1. LaLuO3 [P63/mmc], at 4 GPa: PET-MAD-S 1.6 (machine-learned potential) volume per atom 15.5 Å³ per atom
2. Ge2BiSbTe5 [P1], P1 order with 44% unlike pairs: DFT-PBEsol mass density 6.682 g/cm³, mean NN distance 2.854 Å, a-axis length 7.358 Å, b lattice parameter 7.476 Å, lattice constant c 11.20 Å
3. orthorhombic MoWNb2S8 [#25], +2% uniaxial strain along [100]: PBE+D3(BJ) a-axis length 3.298 Å, b lattice parameter 11.91 Å, lattice constant c 5.586 Å, mass density 5.464 g/cm³, mean NN distance 2.420 Å, shortest S–X distance (X in the first shell) 2.404 Å
4. tetragonal TaNbC2 [#123]: DFT-PBEsol enthalpy of formation -0.67 eV per atom
5. rhombohedral HgCdSeTe [#160]: hybrid DFT (HSE06) theoretical VBM–CBM gap 0.29 eV
6. tetragonal Cu3SbSe4 [#121], +4.5% shear strain between [110] and [001]: DFT (r2SCAN) theoretical VBM–CBM gap 0.00 eV; vs experimental value: Cu3SbSe4 (I-42m): band gap = 0.29 eV (roughly, a direct gap, at room temperature, by diffuse reflectance, on a polycrystal)
7. tetragonal GaIn3Te4 [#97]: DFT-PBE enthalpy of formation -0.25 eV per atom
8. clausthalite (lead selenide), +1.6% biaxial strain in the (110) plane, other dimensions held: PET-OMat-S (machine-learned potential) elastic strain energy 4.804 meV/atom, avg. in-plane stress (+ = tension) 1.578 GPa